Benchmark for YbOBr (P4/nmm)

Volume
- calculated, sX-LDA: 18.35 Å³/atom
- calculated, DFT-r2SCAN: 20.41 Å³/atom
- calculated, r2SCAN+rVV10: 19.46 Å³/atom
- calculated, r2SCAN+D3(BJ): 19.5 Å³/atom
- calculated, HSE06+D3(BJ): 18.43 Å³/atom
- calculated, r2SCAN+D4: 19.77 Å³/atom
- calculated, optB86b-vdW: 19.43 Å³/atom
- calculated, SevenNet-l3i5+D3(BJ) (machine-learned potential): 19.11 Å³/atom
- calculated, vdW-DF2: 21.47 Å³/atom
- calculated, DFT-PBE: 22.55 Å³/atom
- calculated, rVV10: 20.13 Å³/atom
- measured: 19.84 Å³/atom (diffraction)

Density
- calculated, r2SCAN+D3(BJ): 7.633 g/cm³
- calculated, DFT-r2SCAN: 7.29 g/cm³
- calculated, r2SCAN+rVV10: 7.65 g/cm³
- calculated, DFT-PBE: 6.6 g/cm³
- measured: 7.504 g/cm³

Lattice constant a
- calculated, r2SCAN+D3(BJ): 3.731 Å
- measured: 3.78 Å (PbFCl type)
- measured: 3.785 Å (PbFCl type)